First-principles data

## MgRu6As4 (P-6m2)
r²SCAN results
ω<sub>p</sub>: 3.11 eV
r.m.s. Fermi speed: 3.60 ×10⁵ m/s
ρ<sub>0</sub> × λ: 19.2 ×10⁻¹⁶ Ω m²
plasma frequency along the direction where it is lowest: 2.69 eV
largest principal value of ω<sub>p</sub>: 3.81 eV
resistivity × MFP along the best axis: 12.1 ×10⁻¹⁶ Ω m²

## NbNiRhIn (F-43m, no. 216)
r²SCAN results
μ<sub>0M</sub>: 0.18 T
spin polarisation at the Fermi level: -57 %

## Y<sub>2</sub>Cu<sub>3</sub>Ga (Fmmm, no. 69)
r²SCAN results
formation energy from the elements: -0.37 eV atom⁻¹

## CuPdAsO<sub>6</sub> (P-31c, no. 163)
r²SCAN results
Bader partial charge averaged over Cu sites: 1.47 e
Bader partial charge averaged over Pd sites: 1.58 e
Bader partial charge averaged over As sites: 2.84 e
Bader partial charge averaged over O sites: -0.98 e

## Y<sub>3</sub>Ir<sub>2</sub>Si<sub>3</sub> (Cmcm, no. 63)
r²SCAN results
lightness (L*): 71
CIE a*: 1
CIE 1976 b* coordinate: 2
CIELAB chroma C*: 3

## ZnInGaTe<sub>2</sub>S<sub>2</sub> (P1, no. 1)
r²SCAN+rVV10 results
K/μ: 1.87
longitudinal acoustic velocity: 3.68 km/s
shear-wave speed c<sub>s</sub>: 2.06 km/s
average elastic wave velocity v<sub>m</sub>: 2.29 km/s
Debye temperature: 227 K
amorphous limit of the lattice thermal conductivity: 0.48 W/(m K)

## MgCo<sub>2</sub>V<sub>2</sub>O<sub>8</sub> (Pm, no. 6)
r²SCAN+U results
Co local moment: 2.59 Bohr magnetons

## V<sub>2</sub>Mn<sub>3</sub>Ga (Cmmm, no. 65)
r²SCAN results
ω<sub>p</sub>: 3.81 eV
r.m.s. Fermi speed: 4.36 ×10⁵ m/s
ρ<sub>0</sub> × λ: 16.5 ×10⁻¹⁶ Ω m²
plasma frequency along the direction where it is lowest: 3.71 eV
largest principal value of ω<sub>p</sub>: 3.87 eV
resistivity × MFP along the best axis: 15.0 ×10⁻¹⁶ Ω m²

## Ca<sub>2</sub>Bi<sub>2</sub>O<sub>7</sub> (Imma, no. 74)
r²SCAN results
band gap pressure coefficient: 38.7 meV/GPa
calculated slope of E<sub>g</sub> versus the natural logarithm of volume: -4.69 eV
calculated direct band gap deformation potential ∂E<sub>g</sub>,dir/∂ln V: -4.66 eV
bulk modulus (K): 121 GPa

## NiPt (Cmmm, no. 65)
r²SCAN results
magnetic moment per atom: 0.59 Bohr magnetons per atom
measured: Ni0.5Pt0.5 (alloy, Fm-3m): saturation moment per atom 0.22 μB (average moment per atom)

## BaInSn<sub>3</sub> (Cmcm, no. 63)
r²SCAN results
modulus of the indium nuclear quadrupole coupling e²Qq/h: 65.8 MHz
In NQR frequency ν<sub>NQR</sub> (highest line): 11.0 MHz

## HfTiFeCo (F-43m, no. 216)
r²SCAN results
cobalt 3d occupation number per atom: 7.8
barycentre of the filled part of the Co 3d band referenced to the Fermi energy: -2.37 eV

## BaCa2Bi2O7 (I4/mmm)
r²SCAN results
optical reflectivity R at 450 nm: 13 %
optical reflectivity R at 550 nm: 10 %
optical reflectivity R at 633 nm: 7 %
optical reflectivity R at 650 nm: 6 %

## NaLiB<sub>4</sub>O<sub>7</sub> (Fdd2, no. 43)
r²SCAN results
volume: 9.2 Å3/atom

## La<sub>3</sub>Ir<sub>2</sub>Ga<sub>3</sub> (C2/m, no. 12)
r²SCAN results
N(E<sub>F</sub>) with SOC: 0.41 per eV per atom

## LaFeRuGe<sub>2</sub> (I-4m2, no. 119)
r²SCAN results
Bader partial charge averaged over La sites: 1.51 e
Bader partial charge averaged over Fe sites: 0.30 e
Bader partial charge averaged over Ru sites: -0.63 e
Bader partial charge averaged over Ge sites: -0.59 e